Calculated properties

Q: What does r²SCAN give for hexagonal PbCuSc in P6̄2m (ε_biax = +1.6% in the (101̄0) plane)?
A: The c-axis length is 4.448 Å, the density is 8.601 g cm⁻³, the average nearest-neighbour interatomic distance is 2.804 Å, the shortest center-to-vertex distance in the Pb coordination polyhedron is 2.697 Å, the longest Pb bond length in the first coordination shell is 3.008 Å and the (101̄0) out-of-plane strain is -1.330 %.

Experimentally, VO2 (P21/c) has an optical gap of 0.6 eV (monoclinic M1).
Task: estimate the r²SCAN result for monoclinic vanadium dioxide in P2₁/c.
Answer: computed band-gap energy 0.0 eV

Q: What does BEEF-vdW give for trigonal Zn₂Mg₂Se₃Te in P3m1?
A: The computed band-gap energy is 0.7 eV.

Q: What does GGA-PBEsol give for tetragonal Zr₂Ca₂N₅ in P4/mmm (lattice parameters set to Ba₂Zr₂N₅ values)?
A: The K_0 is 65 GPa.

When SiS2 (I-42d) at ambient pressure is measured, the volume is 21.34 Å³/atom (diffraction).
Q: What does PET-MAD-S 1.6 (machine-learned potential) give for tetragonal SiS2 in I-42d (at 3 GPa)?
A: The average volume per atom is 20 Å3/atom.

Q: What does GGA-PBEsol give for hexagonal IrYP in P6̄m2?
A: The lowest ω_opt(Γ) (< 0 if imaginary) is 116.5 cm-1.

Task: estimate the MACE-MPA-0 (machine-learned potential) result for Mo4Co3Ni3 in P3m1.
Answer: lowest ω_opt(Γ) (< 0 if imaginary) -36.93 cm-1

Task: estimate the v2-sregTM result for Ni2Ge in P63/mmc.
Answer: electronic density of states near the Fermi level (within about 0.2 eV) 0.604 states/eV per atom

Task: estimate the HSE result for monoclinic Ir₇CoRu₄ in C2 (-1.2% uniaxial strain parallel to [010]).
Answer: electronic density of states near the Fermi level (within about 0.4 eV) 0.685 states/eV per atom, strain energy 4.067 meV/atom and uniaxial normal stress (compression negative) -8.340 GPa

Task: estimate the GGA-PBEsol result for a 2D sheet of titanium diselenide (remark: without LO-TO splitting).
Answer: highest-frequency Γ mode without LO–TO splitting 309 cm-1

Task: estimate the HSE result for monoclinic zinc tungstate.
Answer: computed band-gap energy 4.5 eV

Q: What does GGA-PBEsol give for tetragonal AgBSe₂ in I4̄2d?
A: The lowest ω_opt(Γ) (< 0 if imaginary) is 22.13 cm-1, the ε_∞ (isotropic average) is 9.375 and the directionally averaged long-wavelength refractive index is 3.062.